Calculated properties

Fe₃Co₂Ni₇ intermetallic (P-4m2) by MEAM (force field) → average volume per atom 11 Å³ per atom
ScInN2 (Cm) by r2SCAN → effective mass of electrons 0.52 m_0
copper mercury chloride Cu₂HgCl₄ (I-42m) by r2SCAN → polycrystalline shear modulus in the Voigt-Reuss-Hill approximation 2.86 GPa, E_Hill 8.20 GPa, elastic modulus C11 25.32 GPa, elastic modulus C12 21.45 GPa, elastic modulus C13 16.60 GPa
HgBi3 (I4/mmm) by PBE (remark: doubtful) → electronic density of states near the Fermi level (within about 0.2 eV) 0.551 states/eV per atom
CdZnS2 (Cm) by PBE → hole conductivity effective mass (directional harmonic mean) 0.402 m_0
beta′-MoO3 (P21/c), +0.5% biaxial strain in the (001) plane by r2SCAN → E_strained − E_unstrained 0.227 meV atom⁻¹, mean biaxial stress (tension positive) 0.529 GPa
beta-NiZn (Pm-3m), -3.6% strain along [001], no Poisson relaxation by MACE-MPA-0 (machine-learned potential) (remark: without LO-TO splitting) → highest Γ-point phonon frequency 239 cm⁻¹
AgFeBO₃ (P-1) by r2SCAN → magnetic moment 0.0 Bohr magnetons per atom
lithium lanthanum tin oxide LiLaSn₂O₆ (P4/mmm) by MACE-MPA-0 (machine-learned potential) → polycrystalline shear modulus in the Voigt-Reuss-Hill approximation 72.31 GPa, E_Hill 187.1 GPa, elastic modulus C11 283.2 GPa, elastic modulus C12 72.72 GPa, elastic modulus C13 96.36 GPa, elastic modulus C33 262.6 GPa
Ge₅Si (Imm2), -2% [100] uniaxial strain by HSE06@PBE → calculated band-gap energy 0.7 eV
BaVO₂S (Pmm2), spin-polarized, FM by PBEsol → magnetic moment 0.2 Bohr magnetons per atom
CSnO₄ (P2₁) by HSE06@PBE → calculated lowest direct band-gap energy E_dir 3.550 eV
ordered Sn₀.₂Ge₀.₁Si₀.₇ (R3m), (0001) plane strained biaxially by +3% by PBEsol → average volume per atom 24 Å³ per atom
CoPtAl₂ intermetallic (P4/mmm) by optB86b-vdW → magnetic moment 0.2 Bohr magnetons per atom
Mg₅HgSe₂Te₄ (P3m1) by PBEsol → formation energy from the elements -0.8 eV/atom
lithium niobium oxide LiNbO₂ (P3m1), under 6 GPa by PBE+D3(BJ) → relative change in volume ΔV/V_0 -4.253 %
half-Heusler TiCoSb (F-43m), +2.4% biaxial strain in the (111) plane by GW (G0W0@PBE) → calculated lowest direct band-gap energy E_dir 1.889 eV
monoclinic WO₃ (P2₁/c), -0.8% [100] uniaxial strain by PET-OMAD-S (machine-learned potential) → average volume per atom 14 Å³ per atom [experiment: unstrained WO3 (P21/c): volume = 13.24 Å³/atom (diffraction)]
barium strontium niobium oxide Ba₂SrNb₃O₉ (P-3m1) by PBE → formation energy from the elements -2.9 eV/atom
scandium gallium germanide Sc₃GaGe (Pm-3m) by PET-OMAD-S (machine-learned potential) (remark: without LO-TO splitting) → highest Γ-point phonon frequency 394 cm⁻¹
Y2Ru3Ni (R-3m), +1% biaxial strain in the (11-20) plane by PBEsol → electronic density of states near the Fermi level (within about 0.2 eV) 0.743 states/eV per atom, E_strained − E_unstrained 2.072 meV atom⁻¹, mean biaxial stress (tension positive) 2.024 GPa
FeI2 (P-3m1) by PBEsol → magnetic moment 0.0 Bohr magnetons per atom
NiZnSn₂ intermetallic (P-3m1), under 5 GPa by LDA (remark: without LO-TO splitting) → highest Γ-point phonon frequency 269 cm⁻¹
platinum hydride PtH₄ (I4₁md), (001) plane strained biaxially by +2% by PBEsol → min. optical phonon freq. at Γ (imag. as negative) 118.8 cm⁻¹
Na3Cl2Br (Immm) by PBE → average volume per atom 24 Å³ per atom
ordered In₀.₄Ga₀.₆Sb (R3m) by PW91 → formation energy from the elements -0.1 eV/atom
ordered Sc₀.₆In₀.₄N (R-3m), under 4 GPa by PBEsol → length of lattice vector a 3.214 Å, lattice parameter c 38.64 Å, crystal density 6.263 g/cm3, nearest-neighbor distance averaged over all atoms 2.241 Å, minimum distance from Sc to its nearest neighbors 2.221 Å, largest Sc–ligand distance in the first coordination shell 2.252 Å
ordered InP₀.₇₅As₀.₂₅ (I-42m) by r2SCAN → elastic modulus C13 51.17 GPa, elastic modulus C33 94.12 GPa, elastic modulus C44 44.36 GPa, Poisson's ratio ν_H in the Hill approximation 0.283, estimated Vickers hardness (empirical correlation) 5.010 GPa, longitudinal wave speed c_L in a polycrystal 4.718 km/s
CuFeV4O12 (P-1), +1% uniaxial strain along [100] by r2SCAN → maximum local spin moment 3.727 μ_B
scandium lutetium tantalum oxide ScLuTa₂O₈ (P2) by PBEsol (remark: doubtful) → hole conductivity effective mass (directional harmonic mean) 2.066 m_0
ordered Cd₀.₅Mg₀.₅S₀.₅Se₀.₅ (P3m1) by PBE (remark: without LO-TO splitting) → highest Γ-point phonon frequency 319 cm⁻¹
TiNbO4 (P-4m2) by PBEsol → crystal density 5.638 g/cm3, nearest-neighbor distance averaged over all atoms 1.961 Å, length of lattice vector a 3.449 Å, lattice parameter c 5.071 Å, mean bond length between the Ti site and its 4 nearest neighbours 1.962 Å